Calculated properties

When O3-NaRhO₂ is calculated with LDA, the atomic volume is 10.3 A^3/atom. Experimentally, it has a volume of 10.75 Å³/atom (diffraction). When TiTaCN (space group P4/mmm) is calculated with PBEsol, the formation energy per atom is -1.20 eV per atom. When Ta₂VTiC₂ (space group P3m1) is calculated with MACE-MPA-0 (machine-learned potential), the formation energy per atom is -0.59 eV per atom. We ran PBEsol on alpha-Sn (space group Fd-3m) (-3% biaxial strain in the (001) plane) and found that its atomic volume is 33.7 A^3/atom. When unstrained Sn (Fd-3m) is measured, the volume is 34.19 Å³/atom (diffraction). When ZnSiN₂ (space group R3m) (+4.5% biaxial strain in the (11-20) plane) is calculated with PBEsol, the speed of sound (longitudinal, polycrystalline) is 7.095 km/s, the polycrystalline transverse sound velocity is 4.316 km/s and the θ_D from elastic constants is 635.8 K. When ordered Ge₀.₂₅Si₀.₇₅ (space group Fmm2) is calculated with PBE, the atomic volume is 22.5 A^3/atom. We ran PET-MAD-S 1.6 (machine-learned potential) on LaN₂ (space group Fm-3m) and found that its lowest q = 0 optical phonon frequency ν_opt (minus sign if imaginary) is 296.9 cm^-1. We ran PBEsol on Ba₂PI (space group R-3m) and found that its single-crystal elastic constant C13 is 20.03 GPa, its single-crystal elastic constant C33 is 41.34 GPa, its single-crystal elastic constant C44 is 17.93 GPa, its Voigt-Reuss-Hill Poisson ratio ν_VRH is 0.274, its speed of sound (longitudinal, polycrystalline) is 3.252 km/s and its polycrystalline transverse sound velocity is 1.816 km/s. When TiAl₂Ru₃ (space group P4/mmm) is calculated with PBEsol, the formation energy per atom is -0.70 eV per atom. When Nb2IrCu (space group Pmm2) (on the lattice of Mo2IrCu) is calculated with r²SCAN+D3(BJ)-ATM, the density of states N(E) averaged over approximately E_F ± 0.2 eV is 0.718 states/eV per atom and the Fermi-surface average of v_F is 3.892 10⁵ m/s. We ran PBE on ordered Cs₀.₂₅K₀.₇₅Cl (space group Pm-3m) and found that its atomic volume is 35.8 A^3/atom. We ran PBEsol on AlAg (space group P4/nmm) (remark: without LO-TO splitting) and found that its highest-frequency Γ mode without LO–TO splitting is 278 cm^-1. When defect chalcopyrite HgAl₂Se₄ (space group I-4) is calculated with PBEsol (remark: without LO-TO splitting), the highest-frequency Γ mode without LO–TO splitting is 372 cm^-1. When CaCN₂ (space group R-3m) (+1.6% biaxial strain in the (0001) plane, other dimensions held) is calculated with PET-OMAD-S (machine-learned potential), the E(ε) − E(0) is 2.980 meV per atom and the mean in-plane stress σ_∥ (positive = tensile) is 2.019 GPa. When TaMo (space group Pm-3m) is calculated with EAM (force field), the bulk elastic modulus is 218 GPa. When ordered ZnS₀.₅Te₀.₅ (space group P-4m2) is calculated with PET-OMAD-S (machine-learned potential), the single-crystal elastic constant C44 is 35.02 GPa, the Voigt-Reuss-Hill Poisson ratio ν_VRH is 0.293, the speed of sound (longitudinal, polycrystalline) is 4.362 km/s, the polycrystalline transverse sound velocity is 2.362 km/s and the θ_D from elastic constants is 274.4 K.